Simulation summary

When CaSrO4 [C2/m] (at 12 GPa) is calculated with LDA, the electron effective mass is 0.58 electron masses.
We ran PBEsol+D3 on chalcopyrite MgGeP2 (under biaxial strain of +2% in the (001) plane) and found that its electron effective mass is 0.36 electron masses.
We ran BEEF-vdW on CuSn4 [P3121] and found that its calculated band gap is 0.0 eV.
When C4H6N2Se3 [P21/c] is calculated with r2SCAN+D3(BJ) (remark: doubtful), the hole mass (harmonic mean over directions) is 3.880 m_e.
When Sr2Ta2O7 [Cmc21] (+2% biaxial strain in the (001) plane) is calculated with r2SCAN, the lattice constant a is 4.044 Å, the lattice constant b is 27.90 Å, the lattice constant c is 5.635 Å, the density is 6.779 g/cm³, the mean distance to the nearest neighbour is 2.059 Å and the shortest distance from Sr to its first shell of neighbours is 2.509 Å. When Sr2Ta2O7 (Cmc21) is measured, a = 3.94, b = 27.15, c = 5.692 Å (diffraction, on the paper's own axes).
When Fe7Ru [Fm-3m] is calculated with rVV10 (remark: doubtful: it includes the strain energy of another functional's geometry), the formation energy is 0.2 eV per atom.
When GaSb3S3Te3 [#6] is calculated with r2SCAN+D3(BJ), the reflectance at 589 nm is 53.81 %, the refractive index at 589 nm is 4.637, the extinction coefficient at 589 nm is 2.895, the refractive index at 193 nm is 1.192 and the extinction coefficient at 193 nm is 1.718.
We ran optB88-vdW on ordered W0.5Mo0.5Se0.75Te1.25 [#156] (-4.5% equibiaxial strain in (0001), other strain components zero) and found that its hole mass (harmonic mean over directions) is 0.567 m_e.
When GaSn2Ti3Zr3 [#189] is calculated with PBEsol, the lowest optical phonon at the zone centre (negative if imaginary) is 106.4 cm⁻¹.
When Sn4SO7 [#146] is calculated with vdW-DF2, the volume is 14 Å³ per atom.
When SnCdCu2S3Se [#9] is calculated with r2SCAN+rVV10, the density of states within about 0.4 eV of the Fermi level is 0.308 states/eV per atom.
We ran LDA on Hf2V3Os [R-3m] (remark: doubtful: the average over energy may be far from the value at the Fermi level itself, and can even change the other way) and found that its density of states within about 0.2 eV of the Fermi level is 0.932 states/eV per atom.
When CrCuSr2O3S [#59] (90° magnetic spiral) is calculated with PBEsol+U, the calculated band gap is 1.7 eV.
When SiCl2F3I [#64] (external pressure of 0.5 GPa) is calculated with rVV10, the volume is 22 Å³ per atom.
When BiCd2PO6 [#36] is calculated with MACE-MPA-0 (machine-learned potential), the shear modulus (Hill average) is 27.42 GPa, the Young's modulus (Hill average) is 74.74 GPa, the Poisson's ratio (Hill average) is 0.363, the longitudinal speed of sound in a polycrystal is 4.378 km/s, the transverse speed of sound in a polycrystal is 2.031 km/s and the elastic Debye temperature is 282.5 K.
When Bi5Ir2O12 [#12] is calculated with MACE-MPA-0 (machine-learned potential) (remark: without LO-TO splitting), the highest zone-center phonon is 498 cm⁻¹.
We ran PBEsol on La2NiGaO6 [C2/m] (no spin) and found that its calculated band gap is 0.0 eV.
We ran HSE06+D3 on C6H4F8N2O6 [P-1] (+1.6% biaxial strain in the (100) plane, other dimensions held) and found that its mean distance to the nearest neighbour is 1.260 Å, its shortest distance from O to its first shell of neighbours is 1.199 Å and its longest distance from O to its first shell of neighbours is 1.424 Å.
We ran SevenNet-l3i5 (machine-learned potential) on PdCo4Ag [F-43m] and found that its shear modulus (Hill average) is 67.20 GPa, its Young's modulus (Hill average) is 181.8 GPa, its elastic constant C11 is 280.9 GPa, its elastic constant C12 is 167.7 GPa, its elastic constant C44 is 75.38 GPa and its Poisson's ratio (Hill average) is 0.352.
When Ni2Sc2O7 [#227] is calculated with PET-OMAD-S (machine-learned potential), the longitudinal speed of sound in a polycrystal is 8.693 km/s, the transverse speed of sound in a polycrystal is 4.908 km/s and the elastic Debye temperature is 767.1 K.
We ran rVV10 on C4H4Cl2 [#2] and found that its volume is 13 Å³ per atom.
When TaTi3Se8 [#164] is calculated with GFN1-xTB (tight binding) (remark: doubtful: it relaxed to a cell whose proportions differ from the given one's by over 8%), the density of states within about 0.4 eV of the Fermi level is 1.375 states/eV per atom.
We ran r2SCAN on Ta2Ti2WRu3 [P4mm] and found that its volume is 15 Å³ per atom.
When Ni2LaO4 [#88] is calculated with HSE06, the density of states within about 0.4 eV of the Fermi level is 0.081 states/eV per atom, the spin polarisation near the Fermi level is -100 % and the largest spin moment on one atom is 0.516 μB.